First-principles data

* HfMnIr2 (P4/mmm): r2SCAN meta-GGA mass density 16.45 g/cm3, ΔE vs. competing phases -75 meV atom⁻¹, E_coh 6.80 eV atom⁻¹, electronic DOS g(E_F) 0.29 per eV per atom
* LiCaVO4 (Imma, No. 74): r2SCAN meta-GGA formation enthalpy -2.8 eV atom⁻¹
* AcO(N3) (I4/mmm): r2SCANh volume per atom 16 Å³ per atom
* Cd(CN)2 (P-3m1, No. 164): r2SCAN meta-GGA calculated minimum direct band gap 3.61 eV
* La2EuMg3 (P-3m1, No. 164): r2SCAN meta-GGA volume per atom 32 Å³ per atom
* Ba4N2Se (P2/m, No. 10): r2SCAN meta-GGA formation enthalpy -1.0 eV atom⁻¹
* ferroelectric orthorhombic hafnia: r2SCAN, quasi-harmonic to first order direction-averaged linear expansion coefficient α_L(300 K) computed with the r2SCAN functional 6.7 ×10⁻⁶ K⁻¹, average linear thermal expansion coefficient from 300 to 1000 K calculated with r2SCAN 7.8 ×10⁻⁶ K⁻¹, average Grüneisen parameter at 300 K (r2SCAN) 1.53 [experiment: HfO2 (phase not stated): linear thermal expansion coefficient = 6.3 10⁻⁶/K]
* PrScSi (I4/mmm, No. 139): DFT (PBE) (remark: 4f moments left out) largest atomic magnetic moment 0.19 Bohr magnetons, J_s 0.11 T, abs(P(E_F)) 17 %, energy of the lowest non-ferromagnetic order relative to the ferromagnetic state 2 meV per magnetic atom
* Cs2HgGe4 (Pmmn): r2SCAN+rVV10 formation enthalpy -0.2 eV atom⁻¹
* YHg2 (P6/mmm, No. 191): DFT (PBE) total magnetic moment per atom 0.0 μB per atom
* RbZnSb (P63/mmc): r2SCAN+rVV10 mass density 4.59 g/cm3, ΔE vs. competing phases -98 meV atom⁻¹, E_coh 2.26 eV atom⁻¹
* MgPdF6 (R-3): r2SCAN+rVV10 compression modulus 48 GPa
* Sr2EuGa6 (P6/mmm, No. 191): r2SCAN meta-GGA mass density 5.48 g/cm3, ΔE vs. competing phases 5 meV atom⁻¹, E_coh 3.14 eV atom⁻¹, electronic DOS g(E_F) 0.53 per eV per atom
* Ho3Pd8Te4 (Pm-3m, No. 221): r2SCAN meta-GGA (remark: 4f moments left out) total magnetic moment per atom 0.0 μB per atom
* NiTh2N3 (Immm, No. 71): r2SCAN meta-GGA formation enthalpy -1.4 eV atom⁻¹
* RhPtAg2Zn4 (P4/mmm, No. 123): r2SCAN+rVV10 mass density 11.15 g/cm3, E_coh 3.45 eV atom⁻¹, electronic DOS g(E_F) 0.218 per eV per atom
* K7Gd4Cu4Mo8O40 (P1, No. 1): r2SCAN meta-GGA (remark: the magnetic order is undecided) total magnetic moment per atom 0.0 μB per atom
* half-Heusler TaIrGe: DFT (PBE) formation enthalpy -0.6 eV atom⁻¹
* ZnMn6O7 (R-3): r2SCAN+U formation enthalpy -1.9 eV atom⁻¹
* LuFe5Al7 (Imm2, No. 44): r2SCAN meta-GGA total magnetic moment per atom 0.8 μB per atom
* AlBr2Cl (P2_1/c, No. 14): r2SCAN+D4 total magnetic moment per atom 0.0 μB per atom
* LaBiOSe2 (R-3m, No. 166): HSE06+D3 formation enthalpy -1.9 eV atom⁻¹
* LiBi(CO3)2 (C2): HSE06 hybrid DFT total magnetic moment per atom 0.0 μB per atom
* Na2Nb3SbO11 (C2/m, No. 12), non-spin-polarized: r2SCAN meta-GGA mass density 5.20 g/cm3, E_coh 5.74 eV atom⁻¹
* VBr3 (C2/c): r2SCAN+U+rVV10 volume per atom 28 Å³ per atom
* Rb2AgC3 (R3m, No. 160): r2SCAN meta-GGA volume per atom 30 Å³ per atom
* Sc2Hf2B5C (P-3m1): r2SCAN meta-GGA volume per atom 11 Å³ per atom
* ScTiSi2 (Pmn2_1, No. 31): r2SCAN meta-GGA total magnetic moment per atom 0.0 μB per atom
* K2CrSe2 (Immm, No. 71): DFT (PBE) total magnetic moment per atom 0.0 μB per atom
* antiperovskite Lu3InN (Pm-3m): DFT (PBEsol) formation enthalpy -1.1 eV atom⁻¹
* Ta3NbB4S2 (P3m1, No. 156): r2SCAN+rVV10 formation enthalpy -0.9 eV atom⁻¹
* orthorhombic silicon disulfide: r2SCAN+rVV10 volume per atom 24 Å³ per atom [experiment: volume = 24.96 Å³/atom (diffraction)]